DFT results

r2SCAN+U predicts that MgNiO(SO4) (C2/c) has a largest atomic magnetic moment of 1.70 μB, a saturation magnetization of 0.00 T and an energy of the lowest non-ferromagnetic order relative to the ferromagnetic state of -2.3 meV per magnetic atom. r2SCAN meta-GGA predicts that Na7LiO4 (P-43m) has a D_calc of 2.43 g cm⁻³, an energy relative to competing phases of 44 meV atom⁻¹ and a cohesive energy of 3.10 eV/atom. r2SCAN+rVV10 predicts that Pb5Bi2O8 (I4/mmm) has a magnetization M of 0.00 Bohr magnetons per atom. HSE06 hybrid DFT gives cubic WSCl (F-43m, #216) a calculated electronic band gap of 1.93 eV. r2SCANh predicts that orthorhombic Li3CuO2 (Cmme, #67) has a calculated electronic band gap of 2.75 eV. HSE06 hybrid DFT predicts that tetragonal LiErO2 (I41/amd, #141) (remark: 4f levels left out) has a calculated electronic band gap of 6.01 eV. In the lab, BPO4 (P3121) shows a density of 3.069 g/cm³ (quartz type, X-ray density). r2SCAN meta-GGA gives quartz-type BPO4 (P3121, #152) a D_calc of 3.06 g cm⁻³, an energy relative to competing phases of 28 meV atom⁻¹ and a cohesive energy of 5.91 eV/atom. rev-vdW-DF2 predicts that rhombohedral CaBi2Te2S2 (R-3m, #166) has a D_calc of 6.31 g cm⁻³ and an energy relative to competing phases of 20 meV atom⁻¹. r2SCAN meta-GGA predicts that ThPdSn (Pnma) has a magnetization M of 0.06 Bohr magnetons per atom. r2SCAN meta-GGA gives CsNiCrF6 (Imma) a D_calc of 4.37 g cm⁻³, an energy relative to competing phases of -29 meV atom⁻¹ and a cohesive energy of 4.45 eV/atom. DFT (PBE) gives Eu2Nb5O9 (P4/mmm) an atomic volume of 13.1 Å³/atom. Experimentally, FeVO4 (P-1) has an ordered moment of 4.51 μB (for Fe, the largest of three sites, along the ellipse's major axis, at 2 K, by neutron diffraction). r2SCAN+U predicts that monoclinic FeVO4 (Cc, #9) has a largest atomic magnetic moment of 3.78 μB, a saturation magnetization of 0.00 T and an energy of the lowest non-ferromagnetic order relative to the ferromagnetic state of -19 meV per magnetic atom. r2SCAN meta-GGA predicts that cubic SrCO3 (P213, #198) has a magnetization M of 0.00 Bohr magnetons per atom. DFT (PBE) gives orthorhombic ScZrPt (Fddd, #70) (non-spin-polarized) an atomic volume of 20.5 Å³/atom. r2SCAN+U gives monoclinic BaCrF6 (C2/m, #12) an enthalpy of formation of -3.35 eV/atom. r2SCAN meta-GGA gives monoclinic K3CoMnS3 (Pm, #6) an atomic volume of 25.7 Å³/atom.